- Nb₃Ta (Pm3̄n): DFT-r2SCAN volume per atom 19 Å^3/atom
- Sn₇Be₈NbAs₁₆ (I4̄): r2SCANh density 5.18 g cm⁻³, decomposition energy (negative if stable) 67 meV per atom
- CrCsF₄ (P6̄2m): r2SCAN+U Wulff shape elongation 1.4, Wulff shape flatness 1, Wulff area fraction of the main facet family 61 %, area-weighted mean surface energy from the Wulff construction 0.39 J m⁻², 5 nm particle formation energy -3.065 eV atom⁻¹, sphericity of the Wulff shape 0.92
- TiSc (P6̄m2): r2SCAN+rVV10 enthalpy of formation 0.1 eV atom⁻¹
- orthorhombic MgSiN₂ (Pna2₁): DFT-HSE06 calculated Eg 5.5 eV; vs lab value: band gap = 5.6 eV (wurtzite-type superstructure, orthorhombic, powder, X-ray absorption and emission spectroscopy)
- Ga₂GeS (I4̄2d), neutral vacant S site (Va_S), S-rich: DFT-r2SCAN formation energy E_f 3.4 eV
- SnInCuSe₄ (I4̄): DFT-r2SCAN volume per atom 27 Å^3/atom
- LuScO3 (P63cm), (21-30) surface: DFT-r2SCAN E_surf 1.3 J m⁻²
- Nb₈Zn₁₅MgN₂₄ (P1): r2SCANh calculated band-gap energy (incl. SOC) 3.08 eV, density 5.74 g cm⁻³, decomposition energy (negative if stable) 4 meV per atom
- Cu3Au-type Ni₃Mn: r2SCAN+rVV10 volume per atom 11 Å^3/atom; vs lab value: volume = 11.60 Å³/atom (diffraction)
- In₄Hf₃ (P4/mbm): DFT-PBEsol net magnetic moment μ 0.0 μB per atom
- Zn3Mo2O9 (P21/m), (010) surface: r2SCAN+rVV10 E_surf 0.6 J m⁻²
- Ca2Ta2O7 (Fd-3m), interstitial P: r2SCAN, against HSE06's band edges donor energy level below the bottom of the conduction band 1.31 eV, acceptor energy level EA measured from the top of the valence band 2.44 eV, trap depth of the deepest defect level, relative to the nearest band edge 1.64 eV
- GaRhZr (P6̄2m): DFT-r2SCAN density 8.63 g cm⁻³, decomposition energy (negative if stable) -27 meV per atom, cohesive energy of the solid 5.56 eV atom⁻¹, Fermi-level density of states 0.51 per eV per atom
- InCd₂AgS₄ (I4̄2m): DFT-r2SCAN volume per atom 25 Å^3/atom
- AlZnAsSe (R3m): a search for surface states (r2SCAN) calculated intrusion of empty surface bands into the bulk gap 0.00 eV, calculated intrusion of filled surface bands into the bulk gap 0.00 eV, calculated total in-gap energy width of surface states 0.00 eV
- Sc₄SbS₃ (P6₃/mmc): DFT-r2SCAN bulk modulus B0 95 GPa
- InSc₂Te (P6₃/mmc): DFT-r2SCAN G 31 GPa, elastic modulus (E) 80 GPa
- Hg4GeS6 (Cc): DFT-HSE06 volume per atom 25 Å^3/atom
- RhCoV₆ (Pm3̄), (321) surface plane: DFT-r2SCAN E_surf 3.0 J m⁻²
- AlGa₂InO₆ (Pna2₁): DFT-r2SCAN bulk modulus B0 119 GPa
- B₆As (R3̄m): DFT-r2SCAN energy cost of the most favourable interchange of two atoms of different species 3.03 eV
- Sb₃AsS₆ (Pmc2₁): DFT-HSE06 calculated Eg 1.4 eV
- GdPd2In (Fm-3m): DFT-r2SCAN Js 0.00 T, magnitude of the spin polarisation of the Fermi-level density of states 0.00 %, energy advantage of parallel spin alignment over the best alternative arrangement -5 meV per magnetic atom